First-principles data

Cs2CuHgBr5 in Cmc21 by r2SCAN+rVV10 -> enthalpy of formation -1.16 eV/atom
rubidium yttrium scandium telluride (Rb3Y2ScTe6) in No. 12 by r2SCAN+rVV10 -> enthalpy of formation -1.59 eV/atom
GdPtAl intermetallic in No. 62 by r2SCAN meta-GGA -> enthalpy of formation -1.18 eV/atom
Sr2Au4ZnGa3 intermetallic in No. 115 by r2SCAN meta-GGA -> enthalpy of formation -0.62 eV/atom
Pt3Ga intermetallic in No. 127 by r2SCAN meta-GGA -> enthalpy of formation -0.48 eV/atom [lab value: Pt3Ga (Pm-3m): formation enthalpy -165 kJ/mol (powder, direct synthesis calorimetry at 1373 K)]
gallium technetium oxide (GaTc3O12) in No. 161 by r2SCAN meta-GGA -> enthalpy of formation -1.52 eV/atom
BaPbTeSe in P4/mmm by r2SCAN+rVV10 -> enthalpy of formation -1.38 eV/atom
Ca5AuZn4 intermetallic in No. 123 by r2SCAN meta-GGA -> enthalpy of formation -0.34 eV/atom
TaRu3Si2 in P4/mmm by r2SCAN meta-GGA -> enthalpy of formation -0.58 eV/atom
C12H9BrN4O in No. 2 by r2SCAN+rVV10 -> enthalpy of formation -0.01 eV/atom
CdSbCl in No. 46 by r2SCAN+rVV10 -> enthalpy of formation -0.67 eV/atom
Cs6Au3ICl2 in C2/m by r2SCAN+rVV10 -> enthalpy of formation -1.16 eV/atom